Computed values

Q: What does rVV10 give for rubidium cobalt fluoride (space group Pm-3m, no. 221) (remark: in its own antiferromagnetic order)?
A: The magnetic moment per atom is 0.0 μ_B/atom.

In the lab, CeIn3 (Pm-3m) shows an ordered moment of 0.5 μB (for Ce).
Task: estimate the rev-vdW-DF2 result for CeIn3 (space group Pm-3m, no. 221).
Answer: Ce spin magnetic moment m_s 0.81 μB

In experiments on GaP (F-43m), a = 5.44 Å (300 K).
Q: What does OFR2 give for zinc-blende GaP (space group F-43m)?
A: The unit-cell parameter a is 5.439 Å.

Q: What does revPBE+D3 give for YCd4O(BO3)3 (space group Cm, no. 8)?
A: The calculated energy gap is 2.2 eV.